Simulation summary

tetragonal Li₂PbGeS₄ in I4̄2m, at the r2SCAN geometry by TASK -> calculated smallest valence-to-conduction band separation at the same k-point 3.44 eV
scheelite-type BaMoO4 in I41/a, on the r2SCAN structure by G0W0@HSE06 -> calculated smallest valence-to-conduction band separation at the same k-point 6.96 eV; vs expt.: optical gap = 4.43 eV (at an unstated temperature, by optical absorption, on a single crystal)
trigonal BaCu₂GeS₄ in P3₁21, at the r2SCAN geometry by TASK -> calculated smallest valence-to-conduction band separation at the same k-point 1.98 eV; vs expt.: band gap = 2.47 eV (powder)
rhombohedral B₆P in R3̄m, at the r2SCAN geometry by G0W0@r2SCAN -> calculated smallest valence-to-conduction band separation at the same k-point 3.65 eV
hexagonal LuMnO₃ in P6₃cm by LAK -> calculated smallest valence-to-conduction band separation at the same k-point 1.20 eV; vs expt.: LuMnO3 (P63cm): smallest direct gap = 1.5 eV (film, direct Tauc plot)
cubic Tm₂S₃ in Ia3̄, at the r2SCAN geometry by LAK (remark: 4f levels left out) -> calculated smallest valence-to-conduction band separation at the same k-point 2.92 eV
orthorhombic YFeO₃ by DFT (r2SCAN) -> calculated smallest valence-to-conduction band separation at the same k-point 1.67 eV; vs expt.: band gap = 2.6 eV
Cs2CO3 in P21/c by DFT-PBE -> calculated smallest valence-to-conduction band separation at the same k-point 3.09 eV
rhombohedral CsIO₃ in R3m, at the r2SCAN geometry by DD-r2SCANH with spin-orbit coupling -> calculated smallest valence-to-conduction band separation at the same k-point 5.52 eV; vs expt.: band gap = 4.2 eV (powder)
monoclinic RbAuI₃ in C2/m by PBE0 -> calculated smallest valence-to-conduction band separation at the same k-point 2.43 eV
hambergite (Be₂(BO₃)(OH)) by r2SCAN+D3 -> calculated smallest valence-to-conduction band separation at the same k-point 6.63 eV
corundum-type Mg₄Ta₂O₉ by DFT (r2SCAN) -> calculated smallest valence-to-conduction band separation at the same k-point 4.85 eV
corundum-type Rh₂O₃, at the r2SCAN geometry by G0W0@r2SCAN -> calculated smallest valence-to-conduction band separation at the same k-point 1.84 eV; vs expt.: Rh2O3 (III, Pbca): band gap = 1.2 eV
orthorhombic MgB₄ in Pnma by r2SCANh -> calculated smallest valence-to-conduction band separation at the same k-point 1.24 eV
NaCeP2Se6 in P21/c by DFT-PBEsol -> calculated smallest valence-to-conduction band separation at the same k-point 0.09 eV
monoclinic KClO₃ in P2₁/m by PBE0 -> calculated smallest valence-to-conduction band separation at the same k-point 8.15 eV; vs expt.: band gap = 8.0 eV (reflection and photoemission yield spectra)
tetragonal FeGa₃ in P4₂/mnm by HSEsol -> calculated smallest valence-to-conduction band separation at the same k-point 1.52 eV
orthorhombic SiP in Cmc2₁, geometry from r2SCAN plus rVV10 nonlocal correlation by G0W0@r2SCAN -> calculated smallest valence-to-conduction band separation at the same k-point 2.24 eV; vs expt.: band gap = 1.71 eV
CsCeCdSe3 in Cmcm, on the r2SCAN+rVV10 structure by PBE0 -> calculated smallest valence-to-conduction band separation at the same k-point 3.77 eV; vs expt.: band gap = 2.4 eV (orthorhombic)
α-SrAl₂O₄, at the r2SCAN geometry by PBE0 -> calculated smallest valence-to-conduction band separation at the same k-point 6.78 eV; vs expt.: optical gap = 6.5 eV (onset of fundamental absorption in VUV spectra)
BaHgSe2 in Pmc21 by BLYP -> calculated smallest valence-to-conduction band separation at the same k-point 0.93 eV; vs expt.: band gap = 1.56 eV (optical diffuse reflectance spectroscopy)
cotunnite-type BaI₂ by HSEsol -> calculated smallest valence-to-conduction band separation at the same k-point 4.15 eV
monoclinic CsBiGeS₄ in P2₁/c by B3LYP -> calculated smallest valence-to-conduction band separation at the same k-point 3.58 eV
tetragonal KAg₂PS₄ in I4̄2m, at the r2SCAN geometry by LC-ωPBE -> calculated smallest valence-to-conduction band separation at the same k-point 7.70 eV
wurtzite ZnS, at the r2SCAN geometry by evGW0 -> calculated smallest valence-to-conduction band separation at the same k-point 3.97 eV; vs expt.: band gap = 3.91 eV (2H, 2 K, gap at Gamma)
orthorhombic Mg₁₀Si₃O₁₄(OH)₄ in Pnn2 by AM05 -> calculated smallest valence-to-conduction band separation at the same k-point 5.12 eV
monoclinic CaTe₂O₅ in P2₁/c by hybrid DFT (HSE06) -> calculated smallest valence-to-conduction band separation at the same k-point 4.96 eV
rhombohedral NaLuS₂ in R3̄m by r2SCANh -> calculated smallest valence-to-conduction band separation at the same k-point 4.33 eV
monoclinic Bi₃O₄Cl in C2/c, at the r2SCAN geometry by mTASK -> calculated smallest valence-to-conduction band separation at the same k-point 4.16 eV
wurtzstannite Cu₂CdGeS₄, at the r2SCAN geometry by HISS -> calculated smallest valence-to-conduction band separation at the same k-point 2.22 eV; vs expt.: band gap = 2.05 eV (orthorhombic)
tetragonal K₃NaSn₃Se₈ in P4/nbm, geometry from r2SCAN plus rVV10 nonlocal correlation by PBEsol-1/2 -> calculated smallest valence-to-conduction band separation at the same k-point 2.09 eV
orthorhombic CsTmCdTe₃ in Cmcm by HSE06+D3 (remark: 4f levels left out) -> calculated smallest valence-to-conduction band separation at the same k-point 2.18 eV; vs expt.: band gap = 2.01 eV (orthorhombic)